Calculated properties

We ran r2SCAN+U on PtGeO₃ (space group Pnma) (without spin polarization) and found that its formation enthalpy is -1.13 eV per atom. We ran HSE06+D3 on ordered AgIn₀.₅Ga₀.₅Te₂ (space group I4̄) and found that its calculated Eg (direct) is 1.27 eV, its calculated Eg (with SOC) is 1.03 eV, its crystallographic density Dx is 6.15 g cm⁻³ and its energy relative to competing phases is 2 meV/atom. In the lab, AgIn0.5Ga0.5Te2 (alloy, I-42d) shows a band gap of 1.12 eV (film, 295 K, optical absorption edge). We ran r2SCAN+rVV10 on Sr2Bi2HfTa2O12 (space group Pc) and found that its bulk modulus B0 is 97 GPa. We ran r2SCAN+U on ordered Cs₀.₅Li₀.₅Ni₆TaO₉ (space group C2/m) and found that its bulk modulus B0 is 95 GPa. When Be5Sb2Te4 (space group I41/amd) is calculated with r2SCAN meta-GGA, the net spin moment is 0.00 Bohr magnetons per atom. When Mo₆Zn₃Rb₂O₁₆ (space group P3̄m1) is calculated with r2SCAN meta-GGA, the bulk modulus B0 is 115 GPa. We ran r2SCAN meta-GGA on ScAgBaSe₃ (space group Cmcm) and found that its G is 27 GPa and its Young's modulus E is 69 GPa. We ran DFT-LDA on Pt3AgB (space group P-62m) and found that its bulk modulus B0 is 248 GPa. We ran r2SCAN meta-GGA on Al₂HgLi₂S₅ (space group Cm) and found that its G is 21 GPa and its Young's modulus E is 56 GPa. We ran G0W0 with spin-orbit coupling on Th₂Y₂CaSe₈ (space group R3̄m) and found that its calculated band gap is 3.10 eV. When V₂Ti₂O₉ (space group C2/m) is calculated with r2SCAN+rVV10, the formation enthalpy is -2.86 eV per atom. When orthorhombic LuLaO₃(100) is calculated with r2SCAN meta-GGA, the surface energy is 1.21 J/m². When HoLaSiO₄Te (space group Pbcm) is calculated with DD-r2SCANH (remark: 4f levels left out), the calculated band gap is 3.38 eV. When La37Ga36 (space group Immm) is calculated with r2SCAN+rVV10, the formation enthalpy is -0.64 eV per atom. We ran HSE06 hybrid DFT on ordered CdTe₀.₅Se₀.₂₅S₀.₂₅ (space group Pc) and found that its calculated Eg (direct) is 1.70 eV and its calculated Eg (with SOC) is 1.49 eV. We ran the study of doping limits (r2SCAN, against HSE06's band edges) on MgSi₂B₁₂ (space group C2/m) and found that its n-type pinning energy below the CBM is 0.55 eV, its lowest Fermi level attainable by p-type doping, referenced to the VBM is 0.13 eV and its lesser of the p-type doping limit above EV and the n-type doping limit below EC is 0.13 eV. When Hf₂MgCaN₄ (space group P2/c) is calculated with r2SCAN meta-GGA, the bulk modulus B0 is 192 GPa. When Sc4ZrN5 (space group P63/mmc) is calculated with r2SCAN meta-GGA, the highest magnetic moment on any atom is 0.21 μB, the μ0M is 0.00 T, the spin polarization ratio at the Fermi energy (absolute value) is 0.00 % and the energy of the lowest non-ferromagnetic order relative to the ferromagnetic state is -5 meV per magnetic atom. We ran r2SCAN meta-GGA on the (01-14) surface of PdAu2 (space group P-3m1) and found that its work function is 5.09 eV. When Pt₃Ca₅ (space group I4/mcm) is calculated with r2SCAN meta-GGA, the crystallographic density Dx is 6.46 g cm⁻³, the energy relative to competing phases is 7 meV/atom, the cohesive energy of the solid is 4.30 eV per atom and the D(EF) is 0.40 per eV per atom. When Zn₉Ir₂Ru(0001) (space group R3̄m) is calculated with r2SCAN meta-GGA, the surface energy is 1.04 J/m². We ran r2SCAN, against HSE06's band edges on Pd on Ag's site in K3Na2Ag3Sn4O12 (space group C2/m) and found that its depth of the donor charge transition level from the CBM is 1.84 eV, its acceptor CTL w.r.t. VBM is 2.07 eV, its distance of the deepest charge transition level from the closer band edge is 0.66 eV, its peak emission energy Eem of the defect is 1.52 eV and its classical capture barrier is 1.82 eV. When MgLiAs (space group F4̄3m) is calculated with r2SCAN+rVV10, the net spin moment is 0.00 Bohr magnetons per atom. We ran r2SCAN+rVV10 on ordered Ba₁.₅Sr₁.₅BiN (space group P6₃/mmc) and found that its bulk modulus B0 is 39 GPa.